At the r2SCAN+rVV10 level, ClF5 in Cmc2_1 shows a volume of 13.3 Å³ per atom.
According to r²SCAN, Ba2O3Sr in Immm has a volume of 19.9 Å³ per atom.
According to r²SCAN, NiSiZr in Pnma has a volume of 14.8 Å³ per atom.
At the r²SCAN level, Ni9Sb2Ta in P4/mmm shows a volume of 12.4 Å³ per atom.
At the r2SCAN+rVV10 level, Ag3SbTe3 in Pnma shows a volume of 28.5 Å³ per atom.
According to r²SCAN, Fe4HfMn in F-43m has a volume of 13.4 Å³ per atom.
At the r²SCAN level, Ca2F2O2 in Cmce shows a volume of 12.4 Å³ per atom.
According to r2SCAN+rVV10, C4O2S4 in P2_1/c has a volume of 16.4 Å³ per atom. Experimentally, it has a volume of 17.27 Å³/atom (293 K, diffraction).
According to r²SCAN, Li2O5S2Sc2Sr3 in I4/mmm has a volume of 15.7 Å³ per atom.
According to r²SCAN, Cu2Ga4Hf3 in Cm has a volume of 16.2 Å³ per atom.
According to r²SCAN, CoV in I4_1/amd has a volume of 11.7 Å³ per atom.
According to r²SCAN, SrPdSb in Pnma has a volume of 25.0 Å³ per atom.
At the r²SCAN level, CdMnS2 in P3m1 shows a volume of 23.5 Å³ per atom.
At the HSEsol level, CaSb2Te4 in R-3m shows a volume of 31.9 Å³ per atom.
According to r²SCAN, HfTi2C in Cmmm has a volume of 15.6 Å³ per atom.
According to r²SCAN, AlFe2Ga in Pmmm has a volume of 13.0 Å³ per atom.
According to r²SCAN, N4Sm2W in Fddd has a volume of 15.8 Å³ per atom.
At the r²SCAN level, Mn3Ir in P63/mmc shows a volume of 14.1 Å³ per atom.
According to r²SCAN, CNTi6 in P-31c has a volume of 14.1 Å³ per atom.
According to r²SCAN, GeMnSc in P-62m has a volume of 17.3 Å³ per atom.
At the r2SCAN+rVV10 level, Li2Mo3S4 in P1 shows a volume of 16.2 Å³ per atom.
According to r²SCAN, Mg2SSe in R3m has a volume of 24.4 Å³ per atom.
According to HSE, P2Pd in C2/c has a volume of 16.7 Å³ per atom.
According to r2SCAN+rVV10, Cd2MgS3 in Imm2 has a volume of 24.1 Å³ per atom.
At the r²SCAN level, Ge3Y in Cmcm shows a volume of 20.7 Å³ per atom.
At the r2SCAN+U level, O2V(M1) in P2_1/c shows a volume of 9.8 Å³ per atom. Experimentally, it has a volume of 9.79 Å³/atom (diffraction).
At the r²SCAN level, B2 MnZn shows a volume of 14.1 Å³ per atom. Experiment gives it a volume of 14.47 Å³/atom (diffraction).
At the r2SCAN+rVV10 level, AsIn3Te3 in Cm shows a volume of 33.5 Å³ per atom.
At the r²SCAN level, SrRu3O9 in C2/m shows a volume of 12.6 Å³ per atom.
At the r2SCAN+rVV10 level, BiIIn2Se4 in Pnma shows a volume of 29.6 Å³ per atom.
At the r²SCAN level, O3SZn4 in I-42m shows a volume of 13.5 Å³ per atom.
According to r2SCAN+rVV10, BaO4SiSr in P2_1/m has a volume of 15.5 Å³ per atom.